TmZn (Pm-3m): theory against experiment

C11
- calculated, r2SCAN+D4: 109 GPa
- calculated, optB86b-vdW: 100 GPa
- calculated, HSEsol: 108 GPa
- calculated, revTPSS: 104 GPa
- calculated, GGA-PBEsol: 103 GPa
- calculated, LDA: 105 GPa
- calculated, GGA-PBE: 96.3 GPa
- calculated, r²SCAN: 107 GPa
- calculated, vdW-DF3-opt2: 98.5 GPa
- calculated, HSE: 102 GPa
- calculated, PBE+D3: 102 GPa
- calculated, r2SCAN+D3: 112 GPa
- calculated, PBE0: 107 GPa
- calculated, OFR2: 110 GPa
- expt.: 103 GPa (300 K)
- expt.: 103.03 GPa (300 K)

Shear modulus
- calculated, r²SCAN: 41.5 GPa
- calculated, GGA-PBEsol: 36.9 GPa
- calculated, GGA-PBE: 35.5 GPa
- calculated, revPBE: 34.8 GPa
- calculated, SCAN: 39.8 GPa
- calculated, r2SCAN+rVV10: 42.8 GPa
- calculated, LAK: 42.9 GPa
- calculated, HSE: 42.2 GPa
- calculated, LDA: 34.8 GPa
- calculated, OFR2: 40.5 GPa
- calculated, vdW-DF3-opt2: 34.8 GPa
- calculated, PBE0: 44.4 GPa
- calculated, vdW-DF-cx: 36.5 GPa
- calculated, r2SCAN+D3: 43.2 GPa
- expt.: 38.1 GPa (single crystal, 300 K, Hill average of measured single-crystal elastic constants)

C12
- calculated, rev-vdW-DF2: 55 GPa
- calculated, r²SCAN: 54.6 GPa
- calculated, r2SCANh: 54.1 GPa
- calculated, HSE: 49.3 GPa
- calculated, GGA-PBE: 50.7 GPa
- calculated, vdW-DF-cx: 57.1 GPa
- calculated, GGA-PBEsol: 57.6 GPa
- calculated, revPBE: 46.3 GPa
- calculated, LDA: 64.6 GPa
- calculated, PBE0: 50.2 GPa
- calculated, AM05: 56.4 GPa
- calculated, optB86b-vdW: 56.6 GPa
- calculated, HSE06+D3: 56.9 GPa
- calculated, r2SCAN+D4: 56.3 GPa
- expt.: 55.2 GPa (at 300 K)
- expt.: 55.23 GPa (300 K)

C44
- calculated, vdW-DF2: 35.2 GPa
- calculated, HSEsol: 60.6 GPa
- calculated, GGA-PBEsol: 51.1 GPa
- calculated, r2SCAN+rVV10: 58.7 GPa
- calculated, BEEF-vdW: 48.1 GPa
- calculated, revPBE+D3: 55.9 GPa
- calculated, AM05: 52.3 GPa
- calculated, HSE: 57.6 GPa
- calculated, LDA: 50.2 GPa
- calculated, GGA-PBE: 47.7 GPa
- calculated, B3LYP: 49 GPa
- calculated, HSE06+D3: 66.4 GPa
- calculated, PBE0: 60.2 GPa
- calculated, rev-vdW-DF2: 48.1 GPa
- expt.: 52.2 GPa (300 K)

Volume
- calculated, revTPSS: 20.77 Å³/atom
- calculated, rVV10: 21.98 Å³/atom
- calculated, BEEF-vdW: 21.98 Å³/atom
- calculated, PBE0: 21.86 Å³/atom
- calculated, BLYP: 22.71 Å³/atom
- calculated, GGA-PBEsol: 20.69 Å³/atom
- calculated, r2SCAN0: 21.54 Å³/atom
- calculated, AM05: 20.8 Å³/atom
- calculated, GGA-PBE: 21.81 Å³/atom
- calculated, LDA: 20.39 Å³/atom
- calculated, vdW-DF3-opt2: 21.08 Å³/atom
- calculated, OFR2: 20.74 Å³/atom
- calculated, r²SCAN: 21.26 Å³/atom
- calculated, HSE: 21.92 Å³/atom
- expt.: 21.70 Å³/atom (diffraction)

Young's modulus
- calculated, r2SCAN+rVV10: 108 GPa
- calculated, PBE0: 110 GPa
- calculated, GGA-PBEsol: 94.6 GPa
- calculated, rVV10: 85.9 GPa
- calculated, optB86b-vdW: 91.5 GPa
- calculated, HSE: 105 GPa
- calculated, LDA: 90.8 GPa
- calculated, GGA-PBE: 90.2 GPa
- calculated, optB88-vdW: 85.8 GPa
- calculated, r²SCAN: 104 GPa
- calculated, r2SCANh: 110 GPa
- calculated, revTPSS: 100 GPa
- calculated, r2SCAN+D3: 109 GPa
- calculated, HSE06+D3: 116 GPa
- expt.: 97 GPa (single crystal, 300 K, Hill average of measured single-crystal elastic constants)

Lattice constant a
- calculated, SCAN: 3.472 Å
- calculated, PBE0: 3.523 Å
- calculated, r2SCAN+D3: 3.466 Å
- calculated, GGA-PBE: 3.52 Å
- calculated, HSE: 3.526 Å
- calculated, BLYP: 3.568 Å
- calculated, B3LYP: 3.551 Å
- calculated, r2SCAN0: 3.506 Å
- calculated, GGA-PBEsol: 3.459 Å
- calculated, LDA: 3.442 Å
- calculated, r²SCAN: 3.489 Å
- calculated, vdW-DF3-opt2: 3.48 Å
- calculated, r2SCAN+D4: 3.479 Å
- calculated, revPBE: 3.553 Å
- expt.: 3.515 Å (CsCl type, X-ray powder diffraction)
- expt.: 3.516 Å (CsCl type, 298 K)
- expt.: 3.51 Å

Bulk modulus
- calculated, r2SCAN0: 72.7 GPa
- calculated, GGA-PBEsol: 72.7 GPa
- calculated, GGA-PBE: 65.9 GPa
- calculated, HSE: 67 GPa
- calculated, PBE0: 69 GPa
- calculated, r²SCAN: 72.1 GPa
- calculated, r2SCANh: 72.7 GPa
- calculated, rVV10: 66.3 GPa
- calculated, LDA: 78 GPa
- calculated, B3LYP: 64.8 GPa
- calculated, PBE+D3: 71.1 GPa
- calculated, r2SCAN+D3: 75.7 GPa
- calculated, BLYP: 59.5 GPa
- calculated, PBEsol, Reuss's bound at 300 K, on the crystal relaxed again in that: 69.8 GPa
- expt.: 70.7 GPa (300 K)

Poisson's ratio
- calculated, SCAN: 0.269
- calculated, rVV10: 0.284
- calculated, LDA: 0.306
- calculated, LAK: 0.243
- calculated, optB88-vdW: 0.29
- calculated, PBE+D3: 0.274
- calculated, AM05: 0.278
- calculated, BLYP: 0.292
- calculated, GGA-PBEsol: 0.283
- calculated, r²SCAN: 0.259
- calculated, HSE: 0.24
- calculated, PBE0: 0.235
- calculated, B3LYP: 0.258
- calculated, GGA-PBE: 0.272
- expt.: 0.27 (single crystal, 300 K, Hill average of measured single-crystal elastic constants)